- CuBS2 (I-42d): r²SCAN G<sub>Hill</sub> 69.19 GPa, Hill-averaged Young's modulus 174.7 GPa, elastic stiffness coefficient c<sub>11</sub> 187.7 GPa, elastic stiffness coefficient c<sub>12</sub> 87.78 GPa, elastic stiffness coefficient c<sub>13</sub> 93.22 GPa, elastic stiffness coefficient c<sub>33</sub> 179.1 GPa
- CSi<sub>7</sub> (Cm): PET-OMat-S (machine-learned potential) volume 17 Å3/atom
- Rb<sub>2</sub>SCl<sub>6</sub> (Fm-3m), +0.5% axial strain in the [111] direction: r²SCAN total (electronic + ionic) dielectric constant 8
- RuAgGaAl (F-43m): MACE-MPA-0 (machine-learned potential) volume 15 Å3/atom
- In6P3Sb2As (C2/m): LDA electronic density of states near the Fermi level (within about 0.4 eV) 0.453 states/eV per atom
- Al<sub>3</sub>GaP<sub>2</sub>As<sub>2</sub> (Amm2): vdW-DF-cx calculated energy band gap 1.2 eV
- Ga<sub>2</sub>Al<sub>2</sub>P<sub>3</sub>Sb (Amm2): HSE06 calculated energy band gap 0.9 eV
- Sn2PtS3Se3 (P3m1), +2.4% uniaxial strain along [0001]: r2SCAN+D3(BJ) (remark: without LO-TO splitting) ω<sub>max</sub>(Γ) 339 cm^-1
- LiLaTe2 (P3m1): GGA-PBEsol total (electronic + ionic) dielectric constant 13
- Sc<sub>2</sub>Ru<sub>3</sub>Pt (R-3m): SevenNet-l3i5 (machine-learned potential) elastic stiffness coefficient c<sub>44</sub> 37.98 GPa, Poisson's ratio (Voigt–Reuss–Hill average) 0.384, polycrystalline longitudinal sound velocity 5.055 km s⁻¹, transverse sound velocity v<sub>t</sub> of the polycrystalline aggregate 2.192 km s⁻¹, Debye temperature Θ<sub>D</sub> from the average sound velocity 288.1 K
- Y2InN (R-3m): r²SCAN ΔH<sub>f</sub> -1.2 eV per atom
- PdSe (P4<sub>2</sub>/mmc), at a pressure of 1.5 GPa: PET-OMat-S (machine-learned potential) volume 22 Å3/atom; vs experiment: PdSe (P42/mbc) at ambient pressure: volume 19.50 Å³/atom (153 K, diffraction)
- Al<sub>4</sub>CuIr (I422): LDA (remark: doubtful: the cell and its end members may not have kept one structure) mixing energy relative to Al<sub>2</sub>Cu and Al<sub>2</sub>Ir in the I4/mcm structure -19.56 meV atom⁻¹
- FePtCu2 (P4mm), on the lattice of FeNiCu2: LDA net magnetization 0.6 Bohr magnetons per atom
- CaMgZn<sub>2</sub>Al (I-4m2), -0.75% equibiaxial strain in (001): HSE06 lowest zone-center optical phonon frequency (negative if imaginary) 105.6 cm^-1
- orthorhombic ZnSiN2 (Pna21): PET-MAD-S 1.6 (machine-learned potential) volume 10 Å3/atom
- Na<sub>2</sub>HfAs<sub>2</sub> (P-3m1): GGA-PBEsol lowest zone-center optical phonon frequency (negative if imaginary) 98.83 cm^-1
- Co2ZrGe2 (I4/mmm), +0.8% biaxial strain in the (110) plane: r2SCAN+rVV10 electronic density of states near the Fermi level (within about 0.2 eV) 0.520 states/eV per atom, strain-induced change in total energy 2.057 meV atom⁻¹, mean in-plane normal stress in the tension-positive convention 2.814 GPa
- AgCuF<sub>6</sub> (P312), shear strain of +3.6% between the [11-20] and [1-100] directions: r²SCAN calculated energy band gap 0.7 eV
- SnPb3S3Se (Pmmm): r2SCAN+SOC volume 27 Å3/atom
- CdSb<sub>2</sub> (I4<sub>1</sub>22): HSE12s calculated energy band gap 0.4 eV
- AlSnS2 (R-3m): SCAN electronic density of states near the Fermi level (within about 0.2 eV) 0.165 states/eV per atom, mean Fermi speed 9.186 10⁵ m/s
- RhAsSe (P2<sub>1</sub>3): GGA-PBEsol calculated energy band gap 0.9 eV
- BaCa<sub>2</sub>LaCu (P4/mmm): r²SCAN theoretical density 3.521 g/cm³, average nearest-neighbour interatomic distance 3.128 Å, lattice parameter a 5.939 Å, unit-cell edge length c 5.614 Å, mean distance between the copper site and the 6 closest atoms 2.915 Å
- Ga3As2Sb (Cmc21): PET-OMAD-S (machine-learned potential) directionally averaged lattice thermal conductivity κ<sub>L</sub> at 300 K 14.74 W/mK, direction-averaged lattice contribution to the thermal conductivity at 300 K with every element isotopically pure 14.94 W/mK
- CrFeCoSi (F-43m): r²SCAN lowest zone-center optical phonon frequency (negative if imaginary) 273.1 cm^-1
- In<sub>2</sub>Al<sub>5</sub>As<sub>4</sub>Bi<sub>3</sub> (R3m), -1.6% axial strain in the [1-100] direction: HISS volume 27 Å3/atom
- CdPdAu<sub>6</sub> (I4/mmm), at a pressure of 6 GPa: r²SCAN relative volume variation -3.602 %
- NaSr<sub>2</sub>InBr<sub>6</sub> (R3): r²SCAN volume 37 Å3/atom
- MgSi<sub>2</sub>O<sub>5</sub> (Cmcm): HSE06 calculated energy band gap 6.3 eV
- AlB6N4P3 (R3m), +3% biaxial strain in the (0001) plane, other dimensions held: GFN1-xTB (tight binding) calculated energy band gap 0.0 eV
- Sr<sub>6</sub>SnSiNF (F-43m): LDA ΔH<sub>f</sub> -1.2 eV per atom